HSEsol run on Ni2PtCo2 (C2/m), (001)-oriented surface, 4.0-Å-thick slab (remark: doubtful: the run may have ended in a false, metastable or unconverged electronic or spin state) finished: total magnetic moment per atom = 1.23 μB/atom
PBEsol run on Al3Mn, thin film exposing the (100) face, t ≈ 9 Å, outermost Al atoms replaced with Zn finished: total magnetic moment per atom = 0.24 μB/atom
r2SCAN run on Fe5Co3PtNi (P4mm), (110) surface, 5.8 Å film finished: total magnetic moment per atom = 2.17 μB/atom
r2SCAN run on FeMnBaP2 (I-4m2), (100)-oriented surface, 3.8-Å-thick slab finished: total magnetic moment per atom = 1.31 μB/atom
r2SCAN run on CrMnRh6 (P4/mmm) finished: total magnetic moment per atom = 0.59 μB/atom
LDA run on Ru6Mn3CrNb2 (C2/m) finished: total magnetic moment per atom = 1.01 μB/atom
LDA run on AlFeMn (P4/nmm) finished: total magnetic moment per atom = 0.54 μB/atom
r2SCAN run on Hf2TiWCrN5 (Imm2) (remark: doubtful) finished: total magnetic moment per atom = 0.21 μB/atom
r2SCAN+rVV10 run on VBiO3 (Pnma), (100) surface, 11.2 Å film finished: total magnetic moment per atom = 0.40 μB/atom
LDA run on Ni5Fe2 (C2/c) finished: total magnetic moment per atom = 1.20 μB/atom
HSE06 run on MnRhP (Pnma) finished: total magnetic moment per atom = 1.12 μB/atom; vs experiment: MnRhP (P-62m): saturation moment per atom 1 μB (4.2 K, magnetization)
HSE06 run on Au2NiPt3Co2 (P-1) finished: total magnetic moment per atom = 0.72 μB/atom